First-principles data

## Bi2 Sn1 Zn1 (space group I4̄2d)
r2SCAN meta-GGA results
E_f: 0.0 eV/atom

## N3 Ta1 Th1 (space group Pm3̄m)
r2SCAN meta-GGA results
E_f: -1.5 eV/atom

## (NS2)7(NTeS)(AsF6)8 (space group Cm)
rev-vdW-DF2 results
E_f: -1.4 eV/atom

## Lu2 O5 Si1 (space group C2/c)
HSE06 hybrid DFT results
E_f: -3.5 eV/atom

## InHf3N2 (space group P63/mmc)
r2SCAN meta-GGA results
E_f: -1.4 eV/atom

## Ba1 O11 Ta4 (space group P6₃22)
r2SCAN meta-GGA results
E_f: -3.2 eV/atom

## Co4Ni3 (space group I4/mmm)
r2SCAN meta-GGA results
E_f: 0.0 eV/atom

## LaNiGa (space group Pnma)
r2SCAN meta-GGA results
E_f: -0.6 eV/atom

## Ag1 Al2 Cu1 Te4 (space group I4̄)
HSE06+D3 results
E_f: -0.4 eV/atom

## Sc6Ru5In (space group Immm)
r2SCAN meta-GGA results
E_f: -0.6 eV/atom

## Au1 S1 Sb1 (space group Pnma)
r2SCAN+rVV10 results
E_f: 0.0 eV/atom

## Br1 C16 Hf20 Zr4 (space group P1), no spin
r2SCAN meta-GGA results
E_f: -0.8 eV/atom

## Ag1 Al1 Cd2 O4 (space group Pmn2₁)
r2SCAN meta-GGA results
E_f: -1.6 eV/atom

## Ag1 Ge7 Te16 (space group I4̄)
r2SCAN+rVV10 results
E_f: 0.0 eV/atom

## Ca2 Cr1 O6 W1 (space group P2₁/c)
r2SCAN+U results
E_f: -2.8 eV/atom

## Sr2CrZrO6 (space group I4/m)
HSE06 hybrid DFT results
E_f: -2.9 eV/atom

## Ag1 Bi2 Ni1 (space group P3̄m1)
r2SCAN+rVV10 results
E_f: 0.0 eV/atom

## Hf3Cu4Si2 (space group P-62m)
r2SCAN meta-GGA results
E_f: -0.5 eV/atom

## Al27 As18 Cu8 Se18 Tl1 (space group P4̄m2)
HSEsol results
E_f: -0.7 eV/atom

## Mg1 O3 Zn2 (space group Imm2)
r2SCANh results
E_f: -2.1 eV/atom

## MnBe8Sn3Si4P16 (space group I-4)
r2SCAN meta-GGA results
E_f: -0.3 eV/atom

## Mg15 O48 Si16 Ta1 (space group Cm)
r2SCAN meta-GGA results
E_f: -2.7 eV/atom

## jagüéite (Cu₂Pd₃Se₄)
r2SCAN+rVV10 results
E_f: -0.3 eV/atom

## ordered Ge₀.₅Si₀.₅O₂ (space group I4̄)
r2SCAN meta-GGA results
E_f: -2.4 eV/atom

## Bi1 Ga3 Se2 (space group I4/mmm)
r2SCAN+rVV10 results
E_f: -0.2 eV/atom

## Ca1 Nb1 O4 (space group Imma)
HSE06 hybrid DFT results
E_f: -2.6 eV/atom

## Au2 Mg1 Ti1 (space group Fm3̄m)
r2SCAN meta-GGA results
E_f: -0.5 eV/atom

## MgCl₂·2H₂O (space group C2/m)
r2SCAN+rVV10 results
E_f: -1.5 eV/atom
measured: formation enthalpy = -1280 kJ/mol for MgH4(ClO)2, or -1.474 eV/atom (298.15 K, solution calorimetry)

## Rh12 Si7 Y2 (space group P3̄)
r2SCAN meta-GGA results
E_f: -1.0 eV/atom

## Cu3TiSe4 (space group P-43m)
r2SCAN meta-GGA results
E_f: -0.6 eV/atom

## Bi1 Ca1 Sc1 (space group I4/mmm)
r2SCAN+rVV10 results
E_f: -0.8 eV/atom

## Ge7 Pb1 (space group P4̄3m)
r2SCAN meta-GGA results
E_f: 0.1 eV/atom